First-principles data

* WTe2, atomically thin sheet, isotropic in-plane strain of +1.5%: DFT (LDA) conduction-band effective mass 0.29 m₀
* orthorhombic NiFe5 [Cmmm, #65], -0.75% (001) biaxial strain: DFT-PBE volume per atom 11.7 Å^3/atom
* orthorhombic FeNa2O3 [Cmc2_1, #36], +0.5% (001) biaxial strain: LDA+U magnetic moment 0.00 μB per atom
* GeSi5N8 [Pm], +1.5% biaxial strain in the (001) plane: DFT-PBEsol longest N–neighbour distance in the first coordination sphere 1.844 Å, out-of-plane strain ε_⊥ for the (001) orientation -1.129 %
* monoclinic AlGa5P4As2 [Cm, #8]: GFN1-xTB (tight binding) lowest optical phonon frequency at Γ (imaginary shown as negative) 58.78 cm^-1
* body-centered cubic Pd: DFT-PBEsol volume per atom 14.7 Å^3/atom [observed: Pd (Fm-3m): volume 14.75 Å³/atom (diffraction)]
* ordered Sn0.5Ge0.5S0.5Se0.5, atomically thin sheet, +2% uniaxial strain along the shortest lattice vector, other dimensions fixed: HSE06@PBE calculated direct band gap 1.619 eV
* orthorhombic ordered Sn0.25Ge0.25Si0.5O2 [Imm2, #44], -1% (010) biaxial strain: BLYP calculated direct band gap 2.835 eV